At the DFT-r2SCAN level, AlB2-type B₂Mn (P6/mmm) shows a volume of 7.9 Å3/atom. As measured, it has a volume of 7.93 Å³/atom (diffraction).
According to DFT-r2SCAN, Mg₃S₅Sr₂ (R3̄m) has a ρ of 3.18 g cm⁻³, an energy above the lowest-energy combination of other phases of 80 meV/atom and an E_coh of 4.26 eV/atom.